Formula & Space group & System & Theory & Remark & Result & measured \\
\hline
Al2CoTi & No. 123 & - & TM & - & density of electronic states g(E) within roughly 0.2 eV on either side of the Fermi level 0.734 states/eV per atom; average Fermi velocity 3.137 10⁵ m/s & - \\
chalcopyrite CuGaSe2 & I-42d & -1.6% uniaxial strain along [100] & HSE06 & - & calculated energy gap 1.38 eV & unstrained CuGaSe2 (chalcopyrite, I-42d): band gap = 1.7 eV \\
rock-salt calcium oxide & - & +1% biaxial strain in the (110) plane & LDA & - & average volume per atom 13.3 A^3/atom & unstrained CaO (Fm-3m): volume = 13.97 Å³/atom (293 K, diffraction) \\
As4Ca3Pd & No. 71 & - & PBEsol & - & average volume per atom 23.5 A^3/atom & - \\
LaPdSn & No. 189 & - & HSE06 & - & calculated energy gap 0.00 eV & - \\
Cd2Mg5O7 & No. 160 & - & PBEsol & doubtful & orientationally averaged electronic relative permittivity εr,∞ 3.913; isotropically averaged refractive index n(λ → ∞) 1.978 & - \\
Be4CsP3 & No. 123 & - & LDA & - & conduction-band effective mass 0.35 m_e & - \\
SnCdS2 & R-3m & on the lattice of SnHgS2 & rSCAN & - & density of electronic states g(E) within roughly 0.2 eV on either side of the Fermi level 0.208 states/eV per atom; average Fermi velocity 4.935 10⁵ m/s & - \\
O12Ti6W & No. 148 & - & PET-OMat-S (machine-learned potential) & - & elastic stiffness coefficient c11 237.0 GPa; elastic stiffness coefficient c12 173.8 GPa; elastic stiffness coefficient c13 125.1 GPa; elastic stiffness coefficient c33 246.8 GPa; elastic stiffness coefficient c44 52.16 GPa & - \\
Pt3Rh & No. 123 & - & PBEsol+DMFT & - & maximum dynamically screened moment of a d shell in the paramagnetic state 0.267 Bohr magnetons; largest equal-time local magnetic moment of any d shell 1.295 Bohr magnetons; quasi-particle mass in units of the bare band mass 1.112 & - \\
Al3AsInN3 & No. 156 & - & LDA & - & density of electronic states g(E) within roughly 0.2 eV on either side of the Fermi level 0.114 states/eV per atom & - \\
BeCd2Te3 & No. 156 & -2.4% biaxial strain in the (0001) plane & r2SCAN & - & strain perpendicular to the (0001) plane 1.592 % & - \\
Ba3NiO4 & R-3c & -1.2% uniaxial strain along [11-20] & PBEsol & - & lowest zone-center optical phonon frequency (negative if imaginary) 57.68 cm-1 & - \\
dichromium boride (Cr2B) & No. 140 & - & HSE06 & - & density of electronic states g(E) within roughly 0.4 eV on either side of the Fermi level 0.436 states/eV per atom & - \\
CuPt3 & No. 65 & - & PBEsol & - & average volume per atom 14.2 A^3/atom & - \\
ordered CdSnS1.5Se0.5 & No. 160 & on the lattice of Pb2Sn2S3Se & GW (G0W0@r2SCAN) & - & calculated energy gap 0.72 eV & - \\
3R-niobium disulfide & - & -0.5% biaxial strain in the (0001) plane & r2SCAN+D3(BJ) & without LO-TO splitting & ω_max(Γ) 393 cm-1 & unstrained NbS2 (3-layer polytype, R3m): highest zone-centre phonon = 450 cm⁻¹ (Raman spectroscopy) \\
LaNaOSe & No. 129 & - & SevenNet-l3i5 (machine-learned potential) & - & elastic stiffness coefficient c44 22.63 GPa; VRH Poisson's ratio 0.290; polycrystalline P-wave velocity 4.416 km/s; transverse elastic wave velocity in the polycrystal 2.403 km/s; θD from elastic constants 287.4 K & - \\
NbPd2 & No. 71 & at 6 GPa & TM & - & density of electronic states g(E) within roughly 0.2 eV on either side of the Fermi level 0.597 states/eV per atom; average Fermi velocity 5.682 10⁵ m/s & - \\
Ag2CS3 & No. 11 & - & vdW-DF2 & - & ΔEf -0.04 eV per atom & - \\
GaZr3 & No. 194 & - & HSE06 & - & ΔEf -0.33 eV per atom & - \\
PrRhSi & No. 129 & - & PBEsol & - & density 7.906 g/cm^3; nearest-neighbor distance averaged over all atoms 2.627 Å; a 4.037 Å; lattice parameter c 7.006 Å; average nearest-neighbor distance at the 4-coordinate Rh site 2.426 Å & - \\
L12 Ni3Fe & Pm-3m & +1.2% biaxial strain in the (001) plane & EAM (force field) & - & strain-induced change in total energy 1.403 meV atom⁻¹; average in-plane stress (σxx + σyy)/2 (tensile > 0) 1.608 GPa & - \\
Ba2SrV2O8 & R-3m & - & r2SCAN+D3(BJ) & - & calculated energy gap 4.20 eV & - \\